Simulation summary

MACE-MPA-0 (machine-learned potential) predicts that LaZrPO6 (P312) has a bulk modulus K of 141 GPa.
BEEF-vdW gives AuCl₃K₄ (Pm3̄m, cubic) a bulk modulus K of 15 GPa.
DFT (PBEsol) predicts that Cu₄Lu₄O₄SSe₃ (P4mm, tetragonal) has a bulk modulus K of 98 GPa.
DFT (PBEsol) gives GaIrMg (I4mm, tetragonal) a bulk modulus K of 119 GPa.
rev-vdW-DF2 gives B2 YZn (Pm-3m) a bulk modulus K of 63 GPa. As measured, it has a bulk modulus of 64.2 GPa (single crystal, from single-crystal elastic constants).
DFT (PBEsol) predicts that Ti6In2O (P4/mmm) has a bulk modulus K of 135 GPa.
PET-OMAD-S (machine-learned potential) gives AgAsBa₂ (R3̄m, rhombohedral) a bulk modulus K of 23 GPa.
SOGGA predicts that AsMg₂PSr (P3m1, trigonal) (periodic 1/1 multilayer) has a bulk modulus K of 55 GPa.
DFT (PBEsol) gives BeMg4Se3Te2 (Imm2) a bulk modulus K of 47 GPa.
DFT (PBEsol) gives SrZnAsF (P4/nmm) a bulk modulus K of 60 GPa.
DFT (PBEsol) gives GaHfZr (P6₃/mmc, hexagonal) a bulk modulus K of 121 GPa.
DFT (PBEsol) predicts that NiRu₃ (P6̄m2, hexagonal) has a bulk modulus K of 307 GPa.